Formula; Space group; Case; Theory; Remark; Calculated band gap [eV]; measured
WCrS₂Se₂; P3m1; -; PBE+D3(BJ); doubtful: the gap is so narrow that the bands may be crossed or inverted; 0.06; -
strontium dioxide (SrO₂); Cmmm; at 4 GPa; GW (G0W0@PBE); -; 4.83; -
Ba2ZnSO6; Fm-3m; -; DFT (LDA); -; 0.00; -
ordered In₀.₅Ga₀.₅P₀.₆₂₅As₀.₃₇₅; Cm; -0.8% strain applied along the [010] axis; DFT-PBE; -; 0.27; -
titanium vanadium germanide (TiVGe₂); Pmmm; at 4.5 GPa; DFT-PBE; -; 0.00; -
tantalum lithium sulfide (TaLiS₂); P6₃/mmc; -; DFT-PBEsol; doubtful: the gap is so narrow that the bands may be crossed or inverted; 0.03; -
ordered W₀.₅Mo₀.₅S₂; P6̄m2; at 1.5 GPa; PBE+D3(BJ); -; 0.69; W0.5Mo0.5S2 (alloy, P63/mmc) at ambient pressure: band gap = 1.4 eV (photoluminescence at ambient conditions)
gallium indium oxide (GaInO₃); C2/m; at 4 GPa; HSE06@PBE; -; 3.17; GaInO3 (β-Ga2O3 type, C2/m) at ambient pressure: band gap = 3.3 eV (approximate)